First-principles data

Task: estimate the PET-OMat-S (machine-learned potential) result for C5Si4Ti (space group I-4m2).
Answer: G_H 96.00 GPa, E_Hill 246.9 GPa, elastic constant C11 422.6 GPa, elastic constant C12 29.13 GPa, elastic constant C13 121.6 GPa and elastic constant C33 340.1 GPa

Q: What does PBE give for Mn2P (space group P-62m)?
A: The V/N is 11.6 Å³/atom.
As measured, it has a volume of 12.26 Å³/atom (diffraction).

Task: estimate the r2SCAN result for TaW3 (space group Ama2).
Answer: unit cell dimension a 5.105 Å, cell length b 7.227 Å, unit cell dimension c 7.229 Å, density ρ 18.24 g/cc and nearest-neighbor distance averaged over all atoms 2.624 Å

Task: estimate the r2SCAN result for a sheet of CuInP2Se6.
Answer: calculated E_g 0.89 eV

Task: estimate the MACE-MPA-0 (machine-learned potential) result for CaAl2ZrO6 (space group P4/mmm).
Answer: elastic constant C44 133.5 GPa, VRH Poisson's ratio 0.222, longitudinal sound velocity v_l (polycrystalline) 8.784 km s⁻¹, transverse sound velocity v_t of the polycrystalline aggregate 5.248 km s⁻¹ and Debye temperature Θ_D from the average sound velocity 802.6 K

Task: estimate the PBEsol result for C6Si5Sn (space group P3m1) (at 6 GPa).
Answer: relative change in volume ΔV/V_0 -2.772 %

Q: What does PBEsol give for CsPbBr3 (cesium lead bromide) (space group Pm-3m) (with the lattice vectors of CsHgBr3)?
A: The calculated minimum direct band gap is 0.496 eV.

Task: estimate the PBEsol result for PdPtSi2 (space group Pmn2_1) (+1.6% (001) biaxial strain, out-of-plane dimension fixed).
Answer: D(E) averaged from about 0.2 eV below to about 0.2 eV above E_F 0.231 states/eV per atom

Task: estimate the MACE-MPA-0 (machine-learned potential) result for ordered LuGa0.5Al0.5O3 (space group C2/m).
Answer: B_0 177 GPa

Task: estimate the rigid-ion Morse (force field) result for SrCaTi2O6 (space group P4mm) (+1.2% biaxial strain in the (001) plane) (remark: doubtful).
Answer: E_strained − E_unstrained 2.862 meV per atom and avg. in-plane stress (+ = tension) 3.190 GPa

Q: What does rev-vdW-DF2 give for SnHgSe2 (space group P-6m2)?
A: The formation energy is -0.09 eV per atom.

Q: What does HSE06 give for O3-NaO2Rh (+1.5% (0001) biaxial strain, out-of-plane dimension fixed)?
A: The calculated E_g is 3.11 eV.
Experiment gives unstrained NaO2Rh (R-3m) a band gap of 1.8 eV (298 K, UV-vis diffuse reflectance).

Q: What does PBE give for InAlSb2 (space group R3m)?
A: The G_H is 23.59 GPa, the E_Hill is 59.61 GPa, the elastic constant C11 is 77.29 GPa, the elastic constant C12 is 26.55 GPa and the elastic constant C13 is 21.94 GPa.

Q: What does r2SCAN give for Ta5NbV2C8 (space group P2/m) (+1.5% uniaxial strain along [100])?
A: The V/N is 10.8 Å³/atom.

Task: estimate the MACE-MPA-0 (machine-learned potential) result for HfSiW (space group F-43m).
Answer: lowest zone-centre optic mode frequency (negative when imaginary) 111.1 cm-1

Q: What does PW91 give for NbRu (space group R-3m)?
A: The calculated E_g is 0.00 eV.